r²SCAN+rVV10 gives LaHfTaO6 in Pna21, #33 a volume of 13.3 Å³/atom.

r2SCAN predicts that Heusler Co2TiSi has a volume of 11.6 Å³/atom.

r2SCAN predicts that Zr7RhInAl in P4/mmm, #123 has a volume of 20.8 Å³/atom.

r2SCAN gives V2W9Sn in I4/mmm, #139 a volume of 16.2 Å³/atom.

r²SCAN+U+rVV10 predicts that CaNiO3 in R-3, #148 has a volume of 11.1 Å³/atom.

HSE06 gives CaMgAl2Sn2N6 in Cm, #8 a volume of 13.3 Å³/atom.

When Ba2PdO3 (Immm) is measured, the volume is 17.39 Å³/atom (diffraction). r²SCAN+rVV10 gives Ba2PdO3 in Immm, #71 a volume of 17.2 Å³/atom.

r2SCAN predicts that GdGe17Si6O47F in P1 has a volume of 13.6 Å³/atom.

r²SCAN+rVV10 gives Sn2O3 in Iba2, #45 a volume of 15.1 Å³/atom.

r²SCAN+rVV10 predicts that BaCd3S4 in P3121, #152 has a volume of 26.8 Å³/atom.

r²SCAN+rVV10 predicts that Hg2CdZnTe4 in R3m, #160 has a volume of 33.0 Å³/atom.

r2SCAN predicts that ordered AgSe0.5S0.5 in I-42d, #122 has a volume of 24.1 Å³/atom.

r2SCAN gives NaLi11Cu5AgSn6 in P3m1, #156 a volume of 16.1 Å³/atom.

r2SCAN gives FePd3Pb in I4/mmm, #139 a volume of 17.0 Å³/atom.

r2SCAN predicts that YAg2Ga in Pmma, #51 has a volume of 21.2 Å³/atom.

PBEsol gives Nb2ReRuAu2 in Pmma, #51 a volume of 16.2 Å³/atom.

HSE06 predicts that AgAlSi2O6 in C2/c, #15 has a volume of 10.5 Å³/atom.

r²SCAN+rVV10 gives Se8S in C2 a volume of 26.6 Å³/atom.

r2SCAN predicts that Ag2CuSbS4 in I-42m, #121 has a volume of 22.4 Å³/atom.

r2SCAN gives K4Ba10CuNb15O50 in P2/m, #10 a volume of 14.9 Å³/atom.

Experimentally, Na2O2 (P-62m) has a volume of 12.48 Å³/atom (diffraction). PBEsol gives Na2O2 in P-62m, #189 a volume of 12.3 Å³/atom.

r2SCAN gives Nd2Be2O5 in C2/c, #15 a volume of 11.0 Å³/atom.

r²SCAN+U+rVV10 predicts that CoMnO4 in Pmm2, #25 has a volume of 9.8 Å³/atom.

r2SCAN predicts that GaSiAsO6 in P312 has a volume of 8.9 Å³/atom.